When Bi4Se3 (R-3m) is measured, the volume is 30.08 Å³/atom (diffraction). GFN1-xTB (tight binding) gives laitakarite (Bi4Se3) (R-3m, no. 166) (remark: doubtful: it relaxed to a cell whose proportions differ from the given one's by over 8%) a cell volume per atom of 27.4 A^3/atom.
PBEsol predicts that Pb2HgSnTeSe3 (Pm) (at 1.5 GPa) has a cell volume per atom of 26.9 A^3/atom.
PET-MAD-S 1.6 (machine-learned potential) gives Mg5S3Se2 (Immm) a cell volume per atom of 18.8 A^3/atom.
r2SCAN gives CuCoAl (P-62m, no. 189) (remark: doubtful) a cell volume per atom of 12.1 A^3/atom.
Experiment gives Ta3B4 (Immm) a volume of 10.30 Å³/atom (diffraction). PBEsol predicts that Ta3B4 (Immm, no. 71) has a cell volume per atom of 10.2 A^3/atom.
PBEsol predicts that CaZn (Cmcm, no. 63) has a cell volume per atom of 25.3 A^3/atom.
Measurements on Sr2IrO4 (I41/acd) find a volume of 13.89 Å³/atom (diffraction). PBEsol predicts that Sr2IrO4 (P4/mmm) has a cell volume per atom of 16.0 A^3/atom.
LAK predicts that Ta3Ru (Pm-3n) has a cell volume per atom of 17.6 A^3/atom.
r2SCAN predicts that AgSn (P6/mmm, no. 191) has a cell volume per atom of 23.9 A^3/atom.
PBEsol predicts that HfZrB (P2/m, no. 10) (biaxially strained by +0.8% in the (001) plane) has a cell volume per atom of 16.3 A^3/atom.
r2SCAN gives MgHfRh4Zn2 (P4/mmm) (P4/mmm order with 100% unlike pairs) a cell volume per atom of 14.5 A^3/atom.
PBEsol gives ordered In0.2Ga0.8P0.4As0.6 (Imm2, no. 44) (under uniaxial strain of -2% in the [010] direction) a cell volume per atom of 22.3 A^3/atom.